compound, symmetry, system, method, remark, work function Φ [eV], experiment
As3 Nb2 P1(100) surface, No. 12, 9.2 Å thick, DFT (PBE), -, 4.75, -
Ge2 Mo1 Si2 W1(110) surface, No. 99, 9.3 Å thick, DFT (PBEsol), -, 4.27, -
Ge2 Ir1 Ni1(010) surface, No. 11, 5.4 Å thick, DFT (PBE), -, 4.69, -
Pd(111) surface, -, 13.7 Å thick, DFT (PBE), -, 5.26, work function 5.44 eV ((111) face)
Co2 Sn1 Zn1(110) surface, No. 123, 8.6 Å thick, DFT (PBEsol), -, 4.66, -
Mo1 Se3 Y1, No. 156, "atomically thin sheet, 2 monolayers", PBE+D3(BJ), doubtful, 4.36, -
Al1 B1 Be1(110) surface, No. 216, 5.2 Å thick, DFT (PBEsol), -, 4.67, -
Na1 Si2(001) surface, No. 213, 8.0 Å thick, DFT (PBE), -, 2.95, -
Ta2VC3, C2/c, "(010) surface, 9.3 Å film", DFT (PBE), -, 4.21, -
orthorhombic NiGe, Pnma, "(001) surface, 11.5 Å film", DFT (PBEsol), -, 4.44, -
hcp Lu(0001) surface, -, 13.7 Å thick, MS2, -, 3.49, "Lu (hcp, P63/mmc): work function 3.3 eV"
tetragonal WSi₂(001) surface, No. 139, 3.9 Å thick, DFT (PBEsol), -, 4.51, WSi2 (I4/mmm): work function 4.7 eV (300 K)
layered perovskite Sr₂VO₄(001) surface, -, 12.6 Å thick, AM05, -, 1.19, -
InAl2, P-3m1, "(10-10) surface, 10.6 Å film", PBE+D3(BJ), -, 4.05, -
rutile VO2, P42/mnm, "(001) surface, 7.0 Å film", DFT (PBEsol), -, 4.78, VO2 (P21/c): work function 4.81 eV
MoTiC2, P-6m2, "(11-20) surface, 7.1 Å film", DFT (PBE), -, 3.98, -